First-principles data

alpha-GeSe, ultrathin sheet, N = 2 layers; HSE06@PBE; calculated band-gap energy: 1.50 eV; vs experimental value: GeSe (Pnma): band gap 1.26 eV (nanostructure, 4 layers, diffuse reflectance)
HfVO4 in Cmmm, (010) surface, 6.6 Å film; GGA-PBEsol; workfunction: 5.06 eV
(010) TaW surface in No. 65, film 13.9 angstroms in thickness; WC (remark: doubtful: it includes the strain energy of another functional's geometry); surface energy σ: 2.97 J/m^2
D03 Fe3Si, Ge substituting for Si (GeSi), substitution level 1/8; DFT-LDA (remark: doubtful: the average over energy may be far from the value at the Fermi level itself, and can even change the other way); spin polarisation of the electronic states near the Fermi level: 24.00 %
(11-20) LiBiO3 surface in No. 167, film 8.1 angstroms in thickness; GGA-PBEsol; CBM depth below vacuum: 6.88 eV
(100) orthorhombic PdSi surface, film 13.9 angstroms in thickness; GGA-PBEsol; average distance from each atom to its closest neighbor: 2.414 Å; film thickness (nucleus to nucleus): 12.85 Å; closest atom–atom distance: 2.365 Å
Ga7FeSe8 in No. 156, near configuration; GGA-PBEsol (remark: doubtful: it includes the strain energy of another functional's geometry); binding energy E_b of the defect pair (negative for attraction): -0.286 eV
(110) rocksalt LiCl surface, film 9.0 angstroms in thickness; PBE+D3; valence band maximum below the vacuum level: 6.30 eV
(10-10) α-Y surface, film 12.5 angstroms in thickness; rVV10; near-Fermi-level density of states (DOS, window half-width ≈ 0.2 eV): 1.950 states/eV per atom
(100) Nb2AsP surface in No. 44, film 8.4 angstroms in thickness; optB88-vdW (remark: doubtful: it includes the strain energy of another functional's geometry); surface energy σ: 2.53 J/m^2
WMo3C4 in P-6m2, O substituting for C (next to 6 Mo), 1 in 12; GGA-PBEsol; a: 5.789 Å; c: 2.815 Å; average of the 6 shortest interatomic distances from the doping site: 2.201 Å; relative variation of the volume per atom: -0.025 %
Ga3SeS2 in No. 12; SevenNet-l3i5+D3(BJ) (machine-learned potential); ΔE_f: -0.67 eV per atom
(110) AgCuZn2 surface in No. 123, film 4.3 angstroms in thickness; WC; surface energy σ: 1.50 J/m^2
In2AlAs3 in I-4m2, neutral Al vacancy, 30-atom cell; r²SCAN; average nearest-neighbor outward relaxation at the defect site: -0.150 Å; maximum displacement of a host atom from its unrelaxed position: 0.167 Å
Ga2NP in P3m1; WC; near-Fermi-level density of states (DOS, window half-width ≈ 0.2 eV): 0.079 states/eV per atom
Cs2TiPCl in P-6m2; SevenNet-0 (machine-learned potential); ΔE_f: -0.82 eV per atom
ScGe2SbSe5 in P3m1; rVV10; ΔE_f: -0.64 eV per atom
(100) LaRu2As2 surface in No. 139, film 6.3 angstroms in thickness; GGA-PBE; near-Fermi-level density of states (DOS, window half-width ≈ 0.2 eV): 0.749 states/eV per atom
(110) B1 MgSe surface, film 5.8 angstroms in thickness; LAK; CBM depth below vacuum: 4.08 eV
K4NaCl5 in No. 87; PBE+D3 (remark: doubtful: it includes the strain energy of another functional's geometry); ΔE_f: -2.05 eV per atom
Mn3Ir in P63/mmc; GGA-PBE; a: 5.167 Å; c: 4.041 Å; theoretical density: 12.69 g/cm3; average distance from each atom to its closest neighbor: 2.461 Å; closest atom–atom distance: 2.426 Å; vs experimental value: Mn3Ir (L12 (AuCu3 type), Pm-3m): density 11070 kg/m³
(100) SnSiGe2 surface in No. 12, 6.8-Å-thick slab passivated with hydrogen; DFT-LDA; valence band maximum below the vacuum level: 4.50 eV
(11-20) hexagonal NbB2 surface, film 6.2 angstroms in thickness; WC (remark: doubtful); near-Fermi-level density of states (DOS, window half-width ≈ 0.2 eV): 0.213 states/eV per atom
As2S3 in No. 62; DFT-LDA (remark: doubtful); m_h* (harmonic average over directions): 0.996 m_0
In2GaSbAs2 in No. 156; GGA-PBE; a: 4.375 Å; c: 10.71 Å; theoretical density: 5.337 g/cm3; average distance from each atom to its closest neighbor: 2.618 Å; closest atom–atom distance: 2.499 Å
Mg3Zn2O5 in R-3m, Cu substituting for Mg (site 2 of 2), 1 in 12; GGA-PBE; a: 3.032 Å; c: 37.10 Å; average of the 6 shortest interatomic distances from the doping site: 2.167 Å; relative variation of the volume per atom: 0.088 %
K2CdZnBi2 in No. 187; PBE+D4 (remark: doubtful: it includes the strain energy of another functional's geometry); ΔE_f: -0.17 eV per atom
MoP in P-6m2, (11-20) surface, 11.2 Å film; GGA-PBEsol; surface energy σ: 2.73 J/m^2
AlTaO4 in C2/c, (010) surface, 10.0 Å film; GGA-PBE; valence band maximum below the vacuum level: 7.02 eV
ZrS2 in No. 194, ultrathin sheet, N = 2 layers; vdW-DF; CBM depth below vacuum: 5.88 eV
(010) MgGeP2 surface in No. 33, film 16.3 angstroms in thickness; PBE+D3(BJ); CBM depth below vacuum: 3.84 eV
NiFe, (110) film, about 9 Å thick ({100} on the underlying cubic axes); GGA-PBE; near-Fermi-level density of states (DOS, window half-width ≈ 0.2 eV): 0.890 states/eV per atom; spin polarisation of the electronic states near the Fermi level: -51.79 %; maximum spin magnetic moment on a single atom: 2.886 μB